- Li7NbO6 in R3, +2% (11-20) biaxial strain: r²SCAN cell length c 14.85 angstrom, theoretical density 3.013 g/cm³, mean NN distance 1.921 angstrom, shortest O nearest-neighbour distance 1.849 angstrom, longest O bond length in the first coordination shell 2.107 angstrom, out-of-plane strain ε⊥ for the (11-20) orientation -1.429 %
- C2Cl4N3P in Cmcm, external pressure of 2 GPa: MS0 hole conductivity effective mass (directional harmonic mean) 1.601 m_e
- CdFeRh4Al2 in P4/mmm: MACE-MPA-0 (machine-learned potential) lowest ω_opt(Γ) (< 0 if imaginary) 109.9 cm^-1
- NbSn2Se6 in C2/m, external pressure of 2 GPa: TM calculated electronic band gap 0.00 eV
- MnNi6Ga in P4/mmm: WC (remark: doubtful: it includes the strain energy of another functional's geometry) enthalpy of formation -0.20 eV/atom
- Ti2RuNiAs2 in I-42d: GGA-PBEsol average electron effective mass 1.05 m_e
- GaBiTa2O8 in Cm: HSE calculated electronic band gap 3.94 eV
- CoAgAl2 in Fm-3m, external pressure of 5 GPa: r²SCAN electronic density of states near the Fermi level (within about 0.2 eV) 0.544 states/eV per atom, mean Fermi speed 5.450 10⁵ m/s
- L21 ZrCo2Ga: PBEsol+SOC net magnetization 0.25 μB per atom
- C2H4FNO in P-1: mBEEF (remark: doubtful: it includes the strain energy of another functional's geometry) enthalpy of formation -0.68 eV/atom
- NaZnP in P-6m2: HSE bulk modulus K 44 GPa
- ScAuSn in P-6m2: OFR2 mean atomic volume 20.3 Å³ per atom [experiment: ScAuSn (F-43m): volume 22.04 Å³/atom (diffraction)]
- MnH2 (manganese(II) hydride) in I4/mmm, external pressure of 5 GPa: SevenNet-l3i5 (machine-learned potential) (remark: not the ground state) mean atomic volume 6.1 Å³ per atom
- Cd4Zn2S3Te3 in Cm, -1% (001) biaxial strain: r²SCAN calculated electronic band gap 0.53 eV
- TaPt2Al2Ge in I4/mmm: GGA-PBEsol electronic density of states near the Fermi level (within about 0.4 eV) 0.417 states/eV per atom
- K2SiH6 (potassium hexahydridosilicate) in Fm-3m: HSE mean atomic volume 13.2 Å³ per atom
- BeCd5S6 in P3m1: SevenNet-l3i5 (machine-learned potential) c11 52.26 GPa, c12 60.56 GPa, c13 41.91 GPa, c33 106.0 GPa, c44 11.95 GPa
- Hg2Cd2S2TeSe in P4/mmm: GGA-PBEsol enthalpy of formation -0.20 eV/atom
- Rb2Cu2STe in Amm2: HSE mean atomic volume 35.4 Å³ per atom
- HgSnSTe in I-4m2: SG4 mean atomic volume 25.2 Å³ per atom
- SrPdIn in Pnma: GGA-PBEsol enthalpy of formation -0.66 eV/atom
- Mn2IrCo2PdGa2 in P-4m2, -1.2% biaxial strain in the (001) plane: PET-OMat-S (machine-learned potential) E(ε) − E(0) 1.962 meV atom⁻¹, average in-plane stress (σxx + σyy)/2 (tensile > 0) -1.924 GPa
- CuC2N3 (copper(I) dicyanamide) in Cmcm, applied [001]–[100] shear of +3.6%: r2SCAN+D3(BJ) mean NN distance 1.293 angstrom, shortest Cu nearest-neighbour distance 1.797 angstrom, longest Cu bond length in the first coordination shell 1.797 angstrom
- C6H5N3OS in P21: r2SCAN+D3(BJ) (remark: without LO-TO splitting) top zone-centre optical mode 3213 cm^-1
- Na3SbCo2O6 in C2/m, up-up-down spin configuration: GGA-PBEsol mean NN distance 2.114 angstrom
- NiCO3 in R-3c, +2% uniaxial strain along [1-100], other dimensions held: r²SCAN (remark: not the ground state) net magnetization 0.40 μB per atom
- Ir6Cu3AlIn2 in C2/m: r²SCAN mean atomic volume 14.4 Å³ per atom
- VCd3 in Pm-3m: r²SCAN (remark: not the ground state) electronic density of states near the Fermi level (within about 0.2 eV) 0.636 states/eV per atom, mean Fermi speed 4.981 10⁵ m/s, spin polarization P close to the Fermi level 23.20 %, maximum local spin moment 2.708 Bohr magnetons
- Tl2PbF2I4 in I4/mmm: r2SCANh calculated electronic band gap 1.17 eV
- CAuClSe in Cmcm, -1.5% (010) biaxial strain: HSE06+D3 average electron effective mass 0.81 m_e
- Cu2Ge2SSe3 in Cmmm, same cell size and shape as Sn2Ge2SSe3: vdW-DF-cx electronic density of states near the Fermi level (within about 0.2 eV) 0.844 states/eV per atom
- Ba2ZrNbO6 in P4/mmm: PBEsol+DMFT largest lasting magnetic moment of any d shell in the paramagnetic regime 0.369 Bohr magnetons, largest instantaneous d-shell magnetic moment 1.472 Bohr magnetons, quasiparticle mass enhancement factor m*/mb 1.358